DFT results

ScTa2Al4 in I4/mmm / r2SCAN+SOC / formation enthalpy -0.40 eV/atom
TaRh5 in P-62m / PBEsol / formation enthalpy -0.36 eV/atom
HfZrAl in P6_3/mmc / PBEsol / formation enthalpy -0.32 eV/atom
Ti4SiGe3 in Cm / LDA / formation enthalpy -0.71 eV/atom
SnSi3S4Te4 in P1 / HSE06+D3(BJ) / formation enthalpy -0.39 eV/atom
PdNiAuSn in I-4m2 / mBEEF (remark: doubtful: it includes the strain energy of another functional's geometry) / formation enthalpy -0.26 eV/atom
LaYTl2Te4 in P2/m / r2SCAN+SOC / formation enthalpy -1.27 eV/atom
YAg in P6_3/mmc / MACE-MPA-0 (machine-learned potential) / formation enthalpy -0.13 eV/atom; vs observed: YAg (Pm-3m): formation enthalpy = -53.6 kJ/mol
Ta2CSb in P6_3/mmc / LAK (remark: doubtful: it includes the strain energy of another functional's geometry) / formation enthalpy -0.24 eV/atom
Cs2KLaI6 in Fm-3m / HSE06 / formation enthalpy -1.77 eV/atom
K2Ag2Cd2Se3S in P1 / PBEsol / formation enthalpy -0.62 eV/atom
Cs2PdS2 in Immm / PET-OMAD-S (machine-learned potential) / formation enthalpy -0.95 eV/atom